Simulation summary

* Fe3Ni2 (Immm, orthorhombic): PBEsol V/N 10.9 Å³/atom
* NiAs2 (Fm-3m, cubic): MACE-MPA-0 (machine-learned potential) V/N 17.1 Å³/atom [measured: NiAs2 (Pnnm): volume = 16.29 Å³/atom (diffraction)]